DFT results

crystal; symmetry; case; observed; theory; remark; result
Cd2Zn5Te7; R3m; -; -; MACE-MPA-0 (machine-learned potential); -; lowest optical phonon at the zone centre (negative if imaginary) 17.75 cm⁻¹
ZnIn6SnN8; P-42m; -; -; r2SCAN meta-GGA; -; calculated band gap 0.00 eV
LuSc2Ga2N5; R-3m; -; -; r²SCAN+D3(BJ); -; volume 10.8 Å³/atom
Rh4As4SO3; Cm; -; -; r2SCAN meta-GGA; -; calculated band gap 0.60 eV
Y2ScGa6; P6/mmm; -; -; LAK; -; volume 20.8 Å³/atom
BaAlCu2; R3m; -; -; DFT (PBEsol); -; "elastic constant C44 -3.87 GPa; Drude plasma energy (mean over directions) 4.897 eV; Drude plasma energy (in the basal plane) 5.628 eV; Drude plasma energy (along c) 2.934 eV; resistivity times mean free path, ρλ (mean over directions) 12.31 10⁻¹⁶ Ω m²; resistivity times mean free path, ρλ (in the basal plane) 9.970 10⁻¹⁶ Ω m²"
Fe3CoNi2Zn2N2; Fmmm; -; -; PET-OMat-S (machine-learned potential); doubtful: the cell and its end members may not have kept one structure; energy of mixing from Fe2NiZnN and Co2NiZnN in the P4/mmm structure 1.034 meV/atom
InGaO3; R3c; -; InGaO3 (β-Ga2O3 type, C2/m): band gap 3.3 eV (approximate); SCAN+rVV10; -; calculated band gap 2.32 eV
ordered Sc0.5In0.5N; R3m; -; -; MACE-MPA-0 (machine-learned potential); without LO-TO splitting; highest zone-center phonon frequency 612 cm-1
alpha-lithium oxide; -; ε_biax = +2.4% in the (110) plane, all other strains zero; unstrained Li2O (Fm-3m): refractive index 1.644 (at 589 nm, handbook value); HSE06+BSE; -; "binding energy of the lowest direct exciton 0.923 eV; energy of the lowest bright exciton 5.835 eV; refractive index at 589 nm with excitons 1.822"
Cu3Ni3Sn2; Fmmm; -1.5% biaxial strain in the (100) plane; -; r2SCAN meta-GGA; -; volume 13.0 Å³/atom
Ti3TaNb2W3Al3; Imm2; -1% biaxial strain in the (001) plane; -; TPSS; -; calculated band gap 0.00 eV